Calculated properties

1. CrMoO4 (I41md): HSE06 cell volume per atom 10.5 Å^3/atom
2. Al₅Pt₃Mg (Imm2, No. 44): r2SCAN cell volume per atom 17.5 Å^3/atom
3. TaAgSb₂S₆ (P2₁, No. 4): r2SCAN+rVV10 cell volume per atom 22.8 Å^3/atom
4. Ge₂ON₂ (C2/m, No. 12): r2SCAN cell volume per atom 10.2 Å^3/atom [experiment: Ge2ON2 (Cmc21): volume = 13.68 Å³/atom (diffraction)]
5. WSi (P213): r2SCAN cell volume per atom 14.3 Å^3/atom
6. Y2O2(O2) (C2/m): r2SCANh cell volume per atom 12.8 Å^3/atom [experiment: Y2O2(O2) (P21/c): volume = 17.16 Å³/atom (diffraction)]
7. SrPtSe2 (P21/c): r2SCAN cell volume per atom 26.0 Å^3/atom
8. Rb2K2ZrPo4 (P23): r2SCAN cell volume per atom 47.5 Å^3/atom